First-principles data

r²SCAN run on orthorhombic TiSi [Cmmm], +1.5% (001) biaxial strain (remark: doubtful) finished: strain energy per atom = 3.806 meV/atom
GGA-PBE run on orthorhombic VWMoSi₆ [Fmm2] finished: d_max from Mo to its first coordination shell = 2.634 Å
LAK run on cubic ordered Sc₀.₇₅In₀.₂₅N [Pm-3m] finished: computed band-gap energy = 1.07 eV
GGA-PBEsol run on monoclinic Zn₂Al₃ [C2/m], +1% (100) biaxial strain finished: d_max from Al to its first coordination shell = 2.849 Å, (100) out-of-plane strain = -1.142 %
GGA-PBE run on trigonal AgCuCl₂ [P3m1], ε_biax = +3.6% in the (0001) plane, all other strains zero (remark: doubtful: the gap is so narrow that the bands may be inverted) finished: orientationally averaged effective hole mass (harmonic average) = 0.889 m_0
GGA-PBEsol run on monoclinic Ga₃P₂As [Cc], -3% (001) biaxial strain finished: orientationally averaged effective hole mass (harmonic average) = 0.191 m_0, strain energy per atom = 23.63 meV/atom, average in-plane stress (tensile positive) = -6.170 GPa
PET-OMAD-S (machine-learned potential) run on tetragonal ordered W₀.₅Mo₀.₅O₃ [P4mm], +1% (001) biaxial strain finished: strain energy per atom = 3.465 meV/atom, average in-plane stress (tensile positive) = 4.018 GPa
MACE-MPA-0 (machine-learned potential) run on Sr2TiSnO6 [I4/m], -2.4% biaxial strain in the (001) plane finished: V/N = 12.5 A^3/atom
BLYP run on trigonal ordered Cd₀.₅Zn₀.₅Te [P3m1], +1% (0001) biaxial strain finished: CBM effective mass = 0.04 m_0
rVV10 run on trigonal Ge₃S₄Se₂ [P-3m1] finished: formation energy from the elements = -0.21 eV per atom
GGA-PBE run on orthorhombic LiMnAsO₄ [Pnma], -0.5% [001] uniaxial strain (remark: not the ground state) finished: magnetic moment = 0.71 μ_B/atom
SCAN run on tetragonal Pb₂SnHfO₆ [P4mm] (remark: doubtful: it includes the strain energy of another functional's geometry) finished: total energy with respect to the P4/mmm structure = -28.42 meV/atom
PET-OMat-S+D3(BJ) (machine-learned potential) run on rhombohedral ordered CdSe₀.₅Te₀.₅ [R3m], -2.4% (0001) biaxial strain finished: V/N = 30.8 A^3/atom
DFT-LDA run on Mg2GeHgO4 [R3m] finished: density of states N(E) averaged over approximately EF ± 0.2 eV = 0.255 states/eV per atom
AM05 run on trigonal Sn₄CuAu₃ [P-3m1], +2% (0001) biaxial strain finished: computed band-gap energy = 0.00 eV
PBE+D3(BJ) run on tetragonal Ba₂PbSnF₈ [P4mm] finished: orientationally averaged effective hole mass (harmonic average) = 1.944 m_0
HSE06@PBE run on trigonal GaBiO₄ [P3₁21], +3% (0001) biaxial strain finished: computed minimum vertical band gap = 2.409 eV
rVV10 run on orthorhombic SnO [Cmce] finished: orientationally averaged effective hole mass (harmonic average) = 0.972 m_0
GGA-PBE run on PtNiGeSi [Pmn21], +2% uniaxial strain along [010] finished: density of states N(E) averaged over approximately EF ± 0.2 eV = 0.314 states/eV per atom, strain energy per atom = 1.691 meV/atom, uniaxial tensile stress (negative in compression) = 2.094 GPa
SevenNet-l3i5+D3(BJ) (machine-learned potential) run on HfSn3S2Se6 [P3m1] finished: bulk modulus K = 33 GPa
SevenNet-l3i5 (machine-learned potential) run on orthorhombic TiCoSi₄ [Amm2] finished: formation energy from the elements = -0.38 eV per atom
GGA-PBEsol run on orthorhombic NaLaHf₂O₆ [Amm2] (remark: doubtful) finished: CBM effective mass = 0.74 m_0
SevenNet-l3i5 (machine-learned potential) run on CdSnO3 [Pnma] finished: formation energy from the elements = -1.40 eV per atom
GGA-PBEsol run on cubic Ru₂FeSn [Fm-3m], -2.4% (001) biaxial strain finished: density of states N(E) averaged over approximately EF ± 0.2 eV = 0.690 states/eV per atom, Fermi-surface average of vF = 3.327 10⁵ m/s, spin polarization near EF = 47.12 %, largest local spin magnetic moment μ_spin = 3.032 μ_B, strain energy per atom = 15.85 meV/atom, average in-plane stress (tensile positive) = -6.995 GPa [observed: Ru2FeSn (Fm-3m): ordered moment = 3.16 μB (for Fe, at 15 K, by neutron diffraction, on a powder)]